DFT results

Hf (Im-3m) by PBEsol => volume 21.4 Å³/atom [measured: Hf (P63/mmc): volume 22.35 Å³/atom (diffraction)]
2H-SiC (P63mc), -0.75% biaxial strain in the (0001) plane by PBE => volume 10.4 Å³/atom [measured: unstrained SiC (P63mc): volume 10.34 Å³/atom (diffraction)]